According to HSE06, YTaO4 [Pmn21] has a calculated energy band gap of 4.85 eV. In the lab, YTaO4 (phase not stated) shows an optical gap of 5.0 eV (luminescence excitation spectrum).

According to HSE06, the (100) face of orthorhombic yttrium indium oxide (11.6 Å film) has a calculated energy band gap of 3.45 eV. In experiments on bulk YInO3 (P63cm), the band gap is 3.8 eV (powder, diffuse reflectance edge).

According to PBEsol, the (010) surface of Ba6IrO2 [C2/m] (6.5 Å film) has a calculated energy band gap of 0.00 eV.

At the PBEsol+DMFT level, Ni2Se3Te [C2/m] shows a calculated energy band gap of 0.00 eV.

At the HSE06 level, the (11-20) face of AlB2-type BaGa2 [P6/mmm] (13.1 Å film) shows a calculated energy band gap of 0.00 eV.

According to DSH, Cs3FH2 [Immm] has a calculated energy band gap of 5.57 eV.

At the LDA level, AsMnS2Se2 [P-1] shows a calculated energy band gap of 0.00 eV.

According to BEEF-vdW, the (100) face of Ag2Au3In2 [C2/m] (11.8 Å film) has a calculated energy band gap of 0.00 eV.

At the HSE06 level, the (11-20) face of C2Sc4SeSn [P-6m2] (8.5 Å film) shows a calculated energy band gap of 0.38 eV.

At the rMS-RPBEl level, a (100) film of NbPd8 (about 8 Å thick ({110} on the underlying cubic axes), with Pt for the outermost Pd) shows a calculated energy band gap of 0.00 eV.

According to HSE06, the (11-20) surface of CsNa5Bi2 [P3m1] (5.4 Å film) has a calculated energy band gap of 0.48 eV.

At the HSE06 level, the (010) surface of Pt5AgZn6 [Cmmm] (6.0 Å film) shows a calculated energy band gap of 0.00 eV.

At the sX-LDA level, the (110) face of NaCl-type lithium iodide (4.2 Å film) shows a calculated energy band gap of 4.38 eV. Measurements on bulk LiI (rock salt, Fm-3m) find a band gap of 6.1 eV (mostly low-temperature values).

At the HSE03 level, a (010) film of TiRh2 (about 12 Å thick) shows a calculated energy band gap of 0.00 eV.

According to HSE06, a slab model of the (100) surface of InPd2SnSr (about 9 Å thick (on the ordered crystal's own axes), with Pb for the outermost Sn) has a calculated energy band gap of 0.00 eV.

According to HISS, the (101) face of CuOSSc [P4/nmm] (9.9 Å film) (remark: doubtful: the cells may differ in a second way, such as a distortion that only some of them made, so their differences needn't come from the stated change) has a calculated energy band gap of 2.59 eV.

According to HSE03+SOC, a slab model of the (001) surface of BiTiZn (about 14 Å thick ({001} on the underlying tetragonal axes), with Sn for the outermost Bi) has a calculated energy band gap of 0.00 eV.

At the vdW-DF-cx level, the (10-11) face of Rh3Sn4 [R-3m] (10.5 Å film) shows a calculated energy band gap of 0.00 eV.

At the M06-SX level, InGa2S2Se [Cm] shows a calculated energy band gap of 2.22 eV.

At the TASK level, the (100) surface of YBiSe [P4/nmm] (4.2 Å film) shows a calculated energy band gap of 1.54 eV.

At the HISS level, a slab model of the (110) surface of Ni4Zn (about 12 Å thick ({210} on the underlying cubic axes), with Cu for the outermost Ni) shows a calculated energy band gap of 0.00 eV.

At the HSE06 level, bismuth(III) selenide [P2_1/m] shows a calculated energy band gap of 1.53 eV. When Bi2Se3 (R-3m) is measured, the band gap is 0.3 eV (298 K).

According to HSE06, C6Hf5Sc [C2/m] has a calculated energy band gap of 0.00 eV.

At the HSE06 level, CdSeTe4Zn4 [Imm2] shows a calculated energy band gap of 1.90 eV.